Simulation summary

Q: What does PBE give for Al4P3As (space group No. 38) (with -1.2% equibiaxial strain applied parallel to (001))?
A: The calculated widest gap near the Fermi level is 1.183 eV and the calculated gap between filled and empty levels is 1.183 eV.

Task: estimate the PBE result for a neutral O-site vacancy (site 2 of 6) in Hf3ZrO8 (space group No. 38) (24-atom supercell).
Answer: calculated widest gap near the Fermi level 2.546 eV and calculated gap between filled and empty levels 1.241 eV

Task: estimate the WC result for MgZnO2 (space group No. 160).
Answer: calculated widest gap near the Fermi level 1.766 eV and calculated gap between filled and empty levels 1.766 eV
When MgZnO2 (alloy, P63mc) is measured, the band gap is 4.5 eV (film).

Q: What does WC give for a Sn-on-Sc substitution in YSc2InN4 (space group No. 139) (sublattice concentration 1/8)?
A: The calculated widest gap near the Fermi level is 0.906 eV and the calculated gap between filled and empty levels is 0.000 eV.

Q: What does PBEsol give for cristobalite-like germanium diselenide (space group No. 122)?
A: The calculated widest gap near the Fermi level is 1.299 eV and the calculated gap between filled and empty levels is 1.299 eV.
Experiment gives GeSe2 (amorphous) an optical gap of 2.18 eV (298 K, Tauc gap).

Q: What does LDA give for a Ge-on-Sn substitution (next to 3 S and 3 Se) in Sn2S3Se (space group No. 156) (sublattice concentration 1/8)?
A: The calculated widest gap near the Fermi level is 0.285 eV and the calculated gap between filled and empty levels is 0.285 eV.

Q: What does HSE06@PBE give for Mg2SSe (space group R-3m)?
A: The calculated widest gap near the Fermi level is 2.877 eV and the calculated gap between filled and empty levels is 2.877 eV.

Task: estimate the HSE06@PBE result for substitutional Bi in sulfur (S) (space group No. 152) (sublattice concentration 1/27) (remark: doubtful).
Answer: calculated widest gap near the Fermi level 1.564 eV
Experimentally, undoped S (Fddd) has a band gap of 2.5 eV.

Q: What does r²SCAN+rVV10 give for a Sb-on-Ge substitution (site 4 of 6) in SiGe (space group No. 6) (doped with 16.7% antimony)?
A: The calculated widest gap near the Fermi level is 0.668 eV and the calculated gap between filled and empty levels is 0.000 eV.
Experiment gives Si0.5Ge0.5 (alloy, amorphous) an optical gap of 1.43 eV (film, hydrogenated a-Si,Ge:H, about 50 at.% Ge, magnetron sputtered, Tauc plot).

Q: What does PBE give for PbCdF4 (space group No. 166)?
A: The calculated widest gap near the Fermi level is 3.226 eV and the calculated gap between filled and empty levels is 3.226 eV.

Task: estimate the PBE0 result for cotunnite-type stannous chloride (space group No. 62).
Answer: calculated widest gap near the Fermi level 4.690 eV and calculated gap between filled and empty levels 4.690 eV
When it is measured, the band gap is 3.9 eV.

Q: What does PBEsol0 give for InGa2Al3N6 (space group P3m1)?
A: The calculated widest gap near the Fermi level is 3.112 eV and the calculated gap between filled and empty levels is 3.112 eV.

Task: estimate the HSE06 result for Y2Sc2AlN5 (space group No. 8).
Answer: calculated widest gap near the Fermi level 1.448 eV and calculated gap between filled and empty levels 1.448 eV

Task: estimate the WC result for an atomically thin sheet of molybdenum ditelluride (MoTe2).
Answer: calculated widest gap near the Fermi level 1.038 eV and calculated gap between filled and empty levels 1.038 eV

Task: estimate the HSE06 result for W2S3Se (space group No. 156) (with +1% equibiaxial strain applied parallel to (0001)).
Answer: calculated widest gap near the Fermi level 1.355 eV and calculated gap between filled and empty levels 1.355 eV

Task: estimate the LDA result for a Bi-on-Ge substitution (site 2 of 2) in ScGe2SbTe5 (space group No. 156) (sublattice concentration 1/8).
Answer: calculated widest gap near the Fermi level 0.427 eV and calculated gap between filled and empty levels 0.000 eV

Task: estimate the PBE+D2 result for Cu2InAlO4 (space group P2/m).
Answer: calculated widest gap near the Fermi level 1.246 eV and calculated gap between filled and empty levels 1.246 eV

Q: What does r²SCAN+rVV10 give for a Zn-on-Ga substitution (site 2 of 4) in Ga2AlSb3 (space group No. 1) (sublattice concentration 1/8)?
A: The calculated widest gap near the Fermi level is 0.370 eV and the calculated gap between filled and empty levels is 0.000 eV.

Task: estimate the HSE06@PBE result for MgZn3O4 (space group No. 156).
Answer: calculated widest gap near the Fermi level 2.894 eV and calculated gap between filled and empty levels 2.894 eV
Experimentally, Mg0.25Zn0.75O (alloy, wurtzite, P63mc) has a band gap of 3.8 eV (film, 300 K, optical absorption).

Task: estimate the PBEsol result for an atomically thin sheet of YInSSe2.
Answer: calculated widest gap near the Fermi level 1.593 eV and calculated gap between filled and empty levels 1.593 eV

Task: estimate the HSE06 result for S substituting for Te in a sheet of GaTe (1 in 18).
Answer: calculated widest gap near the Fermi level 2.320 eV and calculated gap between filled and empty levels 2.320 eV

Q: What does r²SCAN give for In2Sc2Cd2O7N (space group No. 6) (middle pair)?
A: The calculated widest gap near the Fermi level is 1.021 eV and the calculated gap between filled and empty levels is 1.021 eV.

Q: What does RPBE+D3 give for neutral interstitial Zn in wurtzite zinc telluride (36-atom supercell)?
A: The calculated widest gap near the Fermi level is 0.243 eV and the calculated gap between filled and empty levels is 0.243 eV.
In experiments on ZnTe (P63mc), the band gap is 2.3 eV (nanostructure, micro-photoluminescence of single nanowires at room temperature).

Task: estimate the LDA result for a neutral S-on-Cd antisite (site 1 of 2) in Cd2Zn3S5 (space group Cm) (30-atom cell).
Answer: calculated widest gap near the Fermi level 0.792 eV and calculated gap between filled and empty levels 0.792 eV

Task: estimate the HSE06 result for InAlN2 (space group No. 156).
Answer: calculated widest gap near the Fermi level 2.096 eV and calculated gap between filled and empty levels 2.096 eV
Measurements on Al0.5In0.5N (alloy, wurtzite, P63mc) find an optical gap of 2.56 eV (film, sputtered on sapphire, degenerate n-type 10^20-10^21 cm-3, Burstein-Moss shifted).

Q: What does LDA give for a neutral S-on-Se antisite in Cd2SSe (space group P-4m2) (under +1.5% of biaxial strain in the (001) plane, 32-atom cell)?
A: The calculated widest gap near the Fermi level is 0.476 eV and the calculated gap between filled and empty levels is 0.476 eV.

Task: estimate the r²SCAN+SOC result for an In-on-Al substitution in AlGa3O6 (space group No. 146) (sublattice concentration 1/4).
Answer: calculated widest gap near the Fermi level 3.766 eV and calculated gap between filled and empty levels 3.766 eV
Measurements on Al0.5Ga1.5O3 (alloy, monoclinic beta, C2/m) find a band gap of 5.15 eV (film, XPS energy loss onset).

Task: estimate the PBE0@PBE result for neutral interstitial Te in NaSbTe2 (space group No. 166) (28-atom supercell).
Answer: calculated widest gap near the Fermi level 1.823 eV and calculated gap between filled and empty levels 1.823 eV
In the lab, undoped NaSbTe2 (alloy, Fm-3m) shows a band gap of 0.47 eV.

Q: What does HSE06 give for P substituting for Te in Mo2S2SeTe (space group P3m1) (1 in 4)?
A: The calculated widest gap near the Fermi level is 0.652 eV and the calculated gap between filled and empty levels is 0.000 eV.

Q: What does HSE03 give for MgZn2S3 (space group No. 160)?
A: The calculated widest gap near the Fermi level is 3.225 eV and the calculated gap between filled and empty levels is 3.225 eV.

Task: estimate the HSE06 result for Ca substituting for Sr in tetragonal SrHfO3 (space group I4/mcm) (1 in 6).
Answer: calculated widest gap near the Fermi level 5.751 eV and calculated gap between filled and empty levels 5.751 eV
Measurements on undoped SrHfO3 (cubic perovskite, Pm-3m) find a band gap of 6.1 eV.

Task: estimate the PBE result for neutral H in an interstitial position in lithium bromide (LiBr) (space group No. 139) (+2% biaxial strain in the (001) plane, 32-atom supercell).
Answer: calculated widest gap near the Fermi level 1.853 eV and calculated gap between filled and empty levels 1.569 eV
Measurements on undoped LiBr (Fm-3m) find a band gap of 7.9 eV.